AFQMC on the volume (with the RPA's size correction) gives defect chalcopyrite CdGa2S4 (I-4) an AFQMC bulk modulus of 48.3 GPa, an AFQMC atomic volume of 22.30 Å^3/atom and an AFQMC volume correction of -2.4 %. Experimentally, CdGa2S4 (I-4) has a volume of 22.37 Å³/atom (diffraction).

AFQMC on the volume (with the RPA's size correction) predicts that Al2SiSe (#122) has an AFQMC bulk modulus of 66.2 GPa, an AFQMC atomic volume of 23.32 Å^3/atom and an AFQMC volume correction of -0.5 %.

AFQMC on the volume (with the RPA's size correction) predicts that orthorhombic perovskite ScYO3 has an AFQMC bulk modulus of 182.4 GPa, an AFQMC atomic volume of 12.18 Å^3/atom and an AFQMC volume correction of -0.6 %.

AFQMC on the volume (with the RPA's size correction) gives CaC2-type BaO2 an AFQMC bulk modulus of 80.2 GPa, an AFQMC atomic volume of 16.36 Å^3/atom and an AFQMC volume correction of -1.4 %. Experimentally, BaO2 (I4/mmm) has a bulk modulus of 105 GPa and a volume of 16.52 Å³/atom (diffraction).